Simulation summary

Compound; Space group; Case; Functional; Remark; Result; experimental value
CeAu4Si2; Cmmm; -; r2SCAN meta-GGA; doubtful; "electronic density of states near the Fermi level (within about 0.2 eV) 0.380 states/eV per atom; spin polarisation of the electronic states near the Fermi level 18.04 %"; -
FeCo2Pd; P4mm; +1.2% biaxial strain in the (110) plane; DFT (PBE); -; "electronic density of states near the Fermi level (within about 0.2 eV) 0.859 states/eV per atom; average band velocity magnitude at EF 3.400 10⁵ m/s; spin polarisation of the electronic states near the Fermi level -61.82 %; largest local magnetic moment (spin contribution) 2.813 μB; strain energy 2.027 meV/atom; mean in-plane stress σ∥ (positive = tensile) 2.283 GPa"; -
Ti5CN4; C2/m; under +0.75% shear between [001] and [010]; LAK; -; electronic density of states near the Fermi level (within about 0.2 eV) 0.348 states/eV per atom; -
ZrN; P63/mmc; -; DFT (PBE); -; electronic density of states near the Fermi level (within about 0.2 eV) 0.371 states/eV per atom; -
RuCoAl2; P4/mmm; -; DFT (PBEsol); -; "electronic density of states near the Fermi level (within about 0.2 eV) 0.546 states/eV per atom; average band velocity magnitude at EF 4.013 10⁵ m/s; GH 117.8 GPa; Young's modulus E in the Hill approximation 296.4 GPa; elastic stiffness coefficient c11 323.2 GPa; elastic stiffness coefficient c12 136.8 GPa"; -
PbSi6C; P1; -; r²SCAN+rVV10; -; electronic density of states near the Fermi level (within about 0.2 eV) 0.186 states/eV per atom; -
AsMn2SbO6; R3m; under biaxial strain of +3% in the (0001) plane, other dimensions fixed; DFT (PBEsol); -; "electronic density of states near the Fermi level (within about 0.2 eV) 0.164 states/eV per atom; spin polarisation of the electronic states near the Fermi level 100 %; largest local magnetic moment (spin contribution) 3.764 μB"; -
MnZn; Pm-3m; -; DFT (PBEsol); -; "electronic density of states near the Fermi level (within about 0.2 eV) 0.514 states/eV per atom; average band velocity magnitude at EF 2.812 10⁵ m/s; spin polarisation of the electronic states near the Fermi level -50.84 %; largest local magnetic moment (spin contribution) 2.787 μB; directionally averaged bare plasma frequency 4.036 eV; directionally averaged resistivity–mean free path product 14.54 10⁻¹⁶ Ω m²"; Mn0.50Zn0.50 (alloy, β1, CsCl type, Pm-3m): ordered moment 3.4 μB (for Mn, canted, total Mn moment, neutron diffraction)
Si3C; R3m; at p = 5 GPa; DFT (PBEsol); -; "electronic density of states near the Fermi level (within about 0.2 eV) 0.235 states/eV per atom; average band velocity magnitude at EF 8.788 10⁵ m/s"; -
Al2Mo; P-3m1; -; DFT (PBE); -; "electronic density of states near the Fermi level (within about 0.2 eV) 0.565 states/eV per atom; average band velocity magnitude at EF 4.289 10⁵ m/s"; -
IrNiRuSi6; Imm2; -; DFT (PBEsol); -; electronic density of states near the Fermi level (within about 0.2 eV) 0.354 states/eV per atom; -
Ni3Al4; C2/m; -; DFT-LDA; -; electronic density of states near the Fermi level (within about 0.2 eV) 0.477 states/eV per atom; -
Au; Fm-3m; at 5 GPa; DFT (PBEsol); -; "electronic density of states near the Fermi level (within about 0.2 eV) 0.279 states/eV per atom; average band velocity magnitude at EF 13.48 10⁵ m/s; temperature of fusion (T_fus) 1355 K"; Au (Fm-3m) at ambient pressure: melting point 1064 °C (polycrystal, interconnect wire)
Ni4GeSi3; R3; under biaxial strain of +3% in the (10-10) plane, other dimensions fixed; r²SCAN+rVV10; -; electronic density of states near the Fermi level (within about 0.2 eV) 0.371 states/eV per atom; -
MoN; P63/mmc; +1.6% biaxial strain in the (10-10) plane; DFT (PBE); -; "electronic density of states near the Fermi level (within about 0.2 eV) 0.417 states/eV per atom; strain energy 11.58 meV/atom; mean in-plane stress σ∥ (positive = tensile) 11.17 GPa"; -
TiAl; P2/m; under +3% shear between [001] and [010]; rev-vdW-DF2; -; electronic density of states near the Fermi level (within about 0.2 eV) 0.702 states/eV per atom; -
In3GaTe4; Cmmm; -; DFT (PBEsol); -; "electronic density of states near the Fermi level (within about 0.2 eV) 0.426 states/eV per atom; GH 18.79 GPa; Young's modulus E in the Hill approximation 49.99 GPa; VRH Poisson's ratio 0.330; speed of sound (longitudinal, polycrystalline) 3.290 km s⁻¹; speed of sound (shear waves, polycrystal) 1.658 km s⁻¹"; -
NbMoCu6; P-6m2; -; DFT (PBEsol); -; electronic density of states near the Fermi level (within about 0.2 eV) 0.885 states/eV per atom; -
Hf2ZrMoN4; P2/m; -; PW91; -; electronic density of states near the Fermi level (within about 0.2 eV) 0.267 states/eV per atom; -
NbMoSi4; Cmmm; on the lattice of CoMoSi4; r2SCAN meta-GGA; -; electronic density of states near the Fermi level (within about 0.2 eV) 0.244 states/eV per atom; -
Ni6SiS2; I4mm; using the Ni6SiSe2 cell parameters; r²SCAN+rVV10; -; electronic density of states near the Fermi level (within about 0.2 eV) 0.608 states/eV per atom; -
CuSnO2; P4mm; -; vdW-DF-cx; doubtful: it relaxed to a cell whose proportions differ from the given one's by over 8%; "electronic density of states near the Fermi level (within about 0.2 eV) 0.482 states/eV per atom; average band velocity magnitude at EF 3.227 10⁵ m/s"; -
rock-salt NiO; -; -; DFT (PBE); doubtful; "electronic density of states near the Fermi level (within about 0.2 eV) 0.946 states/eV per atom; average band velocity magnitude at EF 4.121 10⁵ m/s; GH 49.61 GPa; Young's modulus E in the Hill approximation 137.8 GPa; elastic stiffness coefficient c11 292.8 GPa; elastic stiffness coefficient c12 165.0 GPa"; shear modulus 90.8 GPa (at 298 K, from the elastic constants), Young's modulus 220 GPa (298 K, fully dense), C11 271 GPa (298 K, ultrasonic), C12 125 GPa (298 K, ultrasonic)
CrTe2; -; 2D form; DFT (PBE); -; "electronic density of states near the Fermi level (within about 0.2 eV) 0.539 states/eV per atom; spin polarisation of the electronic states near the Fermi level 64.04 %; largest local magnetic moment (spin contribution) 3.067 μB"; -